ZrMoWO8 in Cm | PBEsol (remark: doubtful) | hole mass (harmonic mean over directions) 1.967 m_e
Cs4MgAs2 in R-3m, No. 166 | r2SCAN | hole mass (harmonic mean over directions) 1.618 m_e
Hf2AlN in R3m, No. 160 | PET-OMAD-S (machine-learned potential) | lowest optical phonon at the zone centre (negative if imaginary) 110.0 cm⁻¹
MnBi2S4 in C2/m, No. 12, spin-polarized, FM | r2SCAN | energy of formation -0.6 eV per atom
Ru2Co11NiZn2 in I4/mmm, No. 139, under biaxial strain of +1% in the (001) plane | PBEsol | net moment 0.8 μB per atom
MnPdPt2Ni2 in P2/m | r2SCAN (remark: doubtful: it includes the strain energy of another functional's geometry) | energy of formation -0.2 eV per atom
La3AsS3 in P21/m, No. 11 | PET-MAD-S 1.6 (machine-learned potential) | volume 29 Å³ per atom
Nb2PtPd3 in Pmm2, No. 25 | HSE06 (remark: doubtful: it includes the strain energy of another functional's geometry) | energy of formation -0.6 eV per atom
Cs4TlSb3 in Pmm2, No. 25 | PET-MAD-S 1.6 (machine-learned potential) | bulk modulus 13 GPa
Ti2VS4Te2 in P3m1, on the lattice of W2VS4Te2 | HSE06+D3(BJ) | computed band gap 0.0 eV
cadmium gallate spinel, under 4 GPa | B1WC | computed smallest direct gap 3.361 eV [experimental value: CdGa2O4 (Fd-3m) at ambient pressure: band gap = 3.5 eV (powder, diffuse reflectance)]
HgSiS in P3m1, No. 156 | RPA@r2SCAN (remark: doubtful: it includes the strain energy of another functional's geometry) | energy of formation -0.1 eV per atom
HgMnSeTe in P-4m2, No. 115 | PET-OMat-S (machine-learned potential) (remark: not the ground state; without LO-TO splitting) | top optical phonon 196 cm⁻¹
B6NP5 in Pmm2, +3% biaxial strain in the (001) plane | HSE06 | lattice constant a 3.197 Å | lattice constant b 9.601 Å | lattice constant c 4.309 Å | density 2.935 g/cm³ | mean distance to the nearest neighbour 1.854 Å | shortest distance from B to its first shell of neighbours 1.612 Å
MgLi2SiTe4 in I-42m | r2SCAN | energy of formation -0.7 eV per atom
Sc5As4Te in Immm, No. 71 | BEEF-vdW | energy of formation -1.3 eV per atom
BaZnGeS4 in P21/m, No. 11 | PBEsol (remark: doubtful) | hole mass (harmonic mean over directions) 0.916 m_e
Cu7Cd in Fm-3m, No. 225, cell parameters taken from Cu7In | HSE06 | computed band gap 0.0 eV
YHfN2 in R-3m, No. 166 | PET-OMat-S (machine-learned potential) | energy of formation -1.9 eV per atom
ScCoBC in Pm, No. 6, Pm chemical order, 33% hetero-pairs | HSE06 (remark: doubtful: it includes the strain energy of another functional's geometry) | energy relative to the Pmm2 order -16.68 meV/atom
PNO2F6 in C2/m, No. 12, under 0.5 GPa | HSE06+D3 | volume 12 Å³ per atom
TaV3Co4Ge4 in P-1 | r2SCAN | density of states within about 0.4 eV of the Fermi level 0.716 states/eV per atom | energy relative to the Pm order 0.675 meV/atom
CeCo3B2 in P6/mmm, No. 191, under biaxial strain of +3% in the (0001) plane | LAK | computed band gap 0.0 eV [experimental value: unstrained CeCo3B2 (P6/mmm): band gap = 0 eV (a metal, no gap)]
YCrFeCoC in Pmmm, No. 47, (001) plane strained biaxially by -4.5%, remaining dimensions unchanged | PET-OMat-S (machine-learned potential) | energy relative to the unstrained cell 61.38 meV/atom | mean in-plane stress, positive in tension -20.16 GPa